When ordered Cd0.75Hg0.25S [No. 160] (+2% biaxial strain in the (11-20) plane) is calculated with Stillinger-Weber (force field), the cell volume per atom is 25.6 A^3/atom. When V3Fe4 [No. 139] (+2% biaxial strain in the (001) plane) is calculated with PBEsol (remark: doubtful), the cell volume per atom is 11.9 A^3/atom. We ran PBEsol on Au5In2Sb2 [P-3m1] and found that its cell volume per atom is 21.9 A^3/atom. We ran PBEsol on γ-Ni2SiO4 (at 10 GPa) and found that its cell volume per atom is 8.8 A^3/atom. Experimentally, Ni2SiO4 (Fd-3m) at ambient pressure has a volume of 9.30 Å³/atom (293 K, diffraction). When Ta3Co7NiAl [P3m1] is calculated with HSEsol (remark: doubtful: the cell isn't fully relaxed), the cell volume per atom is 12.8 A^3/atom. We ran rev-vdW-DF2 on WTiMo2Te8 [Imm2] (+2.4% uniaxial strain along [010]) and found that its cell volume per atom is 26.1 A^3/atom. We ran SevenNet-l3i5 (machine-learned potential) on ordered Cs2Na0.5Li0.5BP2 [No. 8] and found that its cell volume per atom is 32.1 A^3/atom. When SnSb2O6 [C2/c] (-2.4% biaxial strain in the (001) plane) is calculated with MACE-MPA-0 (machine-learned potential), the cell volume per atom is 13.2 A^3/atom. When ordered Rb0.5K0.5Cu2Cl2I [No. 6] (+1.5% biaxial strain in the (100) plane) is calculated with PET-OMat-S (machine-learned potential), the cell volume per atom is 27.8 A^3/atom. When UCoGa5 [No. 123] (+1.5% biaxial strain in the (001) plane) is calculated with TM, the cell volume per atom is 16.7 A^3/atom. In experiments on unstrained UCoGa5 (P4/mmm), the volume is 17.24 Å³/atom (diffraction). We ran rev-vdW-DF2 on cyclohexasulfur (S) (at 0.5 GPa) and found that its cell volume per atom is 21.9 A^3/atom. Measurements on S (R-3) at ambient pressure find a volume of 23.56 Å³/atom (183 K, diffraction). We ran PBEsol on Hf3Zr2MnGaSb2 [No. 38] (spins alternating (100) planes) and found that its cell volume per atom is 20.5 A^3/atom. When Pb5CdSeTe5 [No. 156] is calculated with HSE06, the cell volume per atom is 32.5 A^3/atom. We ran r²SCAN on Ir2NiCuAl2 [No. 99] (-1.2% uniaxial strain along [110]) and found that its cell volume per atom is 12.6 A^3/atom. We ran PET-OMAD-S (machine-learned potential) on B2 SnTe (at 2 GPa) and found that its cell volume per atom is 26.4 A^3/atom. Experimentally, SnTe (Fm-3m) at ambient pressure has a volume of 31.55 Å³/atom (diffraction). We ran r²SCAN on Ag3Zn2F7 [No. 139] (at 8 GPa) and found that its cell volume per atom is 12.3 A^3/atom.